Simulation summary

B-tantalum(V) oxide(001) surface, 13.4 Å thick / DFT (LDA) / ionization energy: 8.72 eV
intermetallic Cu3Sn(10-10) surface (P6_3/mmc), 9.5 Å thick / HISS / computed bandgap energy: 0.00 eV [experiment: bulk Cu3Sn (Cmcm): band gap 0 eV (metallic, no gap)]
intermetallic Y3Cu2Al(110) surface (P4/mmm), 9.7 Å thick / DFT-HSE06 (remark: doubtful: it includes the strain energy of another functional's geometry) / surface formation energy: 1.15 J m⁻²
YB4 (P4/mbm), (101) surface, 5.2 Å film / TM / computed bandgap energy: 0.00 eV [experiment: bulk YB4 (tetragonal, P4/mbm): band gap 0 eV (a metal, no gap)]
intermetallic Zr4Ag(101) surface (I4/m), 3.6 Å thick / BEEF-vdW / electronic density of states near the Fermi level (within about 0.2 eV): 1.907 states/eV per atom
intermetallic Hf2ZrTaFe8 (P3m1), yttrium substituting for hafnium (Y(Hf)) (next to 12 Fe, 3 Hf and 1 Ta), x_Y = 16.7% / MVS / electronic density of states near the Fermi level (within about 0.4 eV): 0.544 states/eV per atom / spin polarization near the Fermi level: 16.17 % / cell spin magnetic moment: 47.38 μ_B / maximum atom-resolved spin moment: 2.654 μ_B
PtSe2 (platinum diselenide) (R-3m), free-standing 2D crystal, 3L / HSE06+D3 / ionization energy: 5.58 eV
intermetallic CoNi, film, in (001) orientation,, film thickness ca. 8 Å, Miller–Bravais indices {10-11} in the underlying hexagonal lattice / DFT-r2SCAN / E_vac − EF: 4.81 eV